Calculated properties

Calculations on EuTiO3 [Pm-3m] with LDA yield a bulk modulus of 211 GPa. When it is measured, the bulk modulus is 180.9 GPa (cubic perovskite, powder, 300 K, high-pressure x-ray diffraction).
Calculations on NbI5 [No. 2] (lattice parameters and atomic positions from r2SCAN+rVV10) with r²SCAN0 yield a calculated band gap of 2.09 eV. As measured, NbI5 (phase not stated) has a band gap of 1.0 eV.